| formula | space group | system | theory | remark | result | observed |
|---|---|---|---|---|---|---|
| NbVRh$_2$Pt$_2$Zn$_2$ | C222, no. 21 | - | SevenNet-l3i5 (machine-learned potential) | - | enthalpy of formation -0.51 eV atom⁻¹ | - |
| Ni$_3$Zn | P4/mmm, no. 123 | - | MACE-MPA-0 (machine-learned potential) | - | mean atomic volume 11.5 Å³ per atom | - |
| AuGaSe$_2$ | I$\bar{4}$2d, no. 122 | on the lattice of AgGaSe2 | HSE06 | - | calculated E$_g$^dir 0.219 eV | - |
| rock-salt scandium arsenide | - | - | r2SCAN | - | arithmetic mean of the Voigt and Reuss shear moduli 60.44 GPa; Hill-averaged Young's modulus 148.5 GPa; single-crystal elastic constant C11 202.3 GPa; single-crystal elastic constant C12 35.83 GPa; single-crystal elastic constant C44 48.68 GPa; highest phonon frequency at q = 0 for the cell used in the calculation 241.9 cm⁻¹ | - |
| ScIn$_2$AlN$_4$ | R3m, no. 160 | - | r2SCAN | - | enthalpy of formation -0.80 eV atom⁻¹ | - |
| MgY$_3$S | Pm$\bar{3}$m, no. 221 | - | HSE06 | - | enthalpy of formation -0.86 eV atom⁻¹ | - |
| CaMgZn$_2$Al | I$\bar{4}$m2, no. 119 | - | PBEsol | - | bulk modulus B 54 GPa | - |
| Sn2GePb5 | Cmm2 | +3% biaxial strain in the (001) plane, other dimensions held | MS-PBEl | - | D(E) averaged from about 0.2 eV below to about 0.2 eV above E$_F$ 0.254 states/eV per atom | - |
| CsCl-type CoGa | - | at 3 GPa | PET-OMAD-S (machine-learned potential) | - | mean atomic volume 11.3 Å³ per atom | CoGa (Pm-3m) at ambient pressure: volume 11.98 Å³/atom (diffraction) |
| CaSnO3 | R-3 | -1% biaxial strain in the (0001) plane | HSE06 | - | calculated electronic band gap 4.95 eV | unstrained CaSnO3 (R-3): band gap 4.4 eV (powder, optical absorption) |
| BeCuAgGeSe$_4$ | I$\bar{4}$, no. 82 | - | PBEsol | - | mean atomic volume 21.2 Å³ per atom | - |
| W2Pt3 | I4/mmm | - | r2SCAN | - | D(E) averaged from about 0.2 eV below to about 0.2 eV above E$_F$ 0.719 states/eV per atom; arithmetic mean of the Voigt and Reuss shear moduli 126.5 GPa; Hill-averaged Young's modulus 331.8 GPa; single-crystal elastic constant C11 560.6 GPa; single-crystal elastic constant C12 109.8 GPa; single-crystal elastic constant C13 213.1 GPa | - |
| LiCuGa$_2$S$_4$ | I$\bar{4}$2m, no. 121 | - | PET-OMat-S (machine-learned potential) | - | enthalpy of formation -0.80 eV atom⁻¹ | - |
| TaCr | Pm-3m | - | r2SCAN | - | mean atomic volume 14.6 Å³ per atom | - |
| Ba$_2$Y$_2$Li$_3$Ag | I4mm, no. 107 | - | SevenNet-l3i5 (machine-learned potential) | doubtful: it relaxed to a cell whose proportions differ from the given one's by over 8% | bulk modulus B 21 GPa | - |
| Nb2W4Mo3 | P-3m1 | - | r2SCAN | - | electrical resistivity at 300 K 5.4 uOhm cm | - |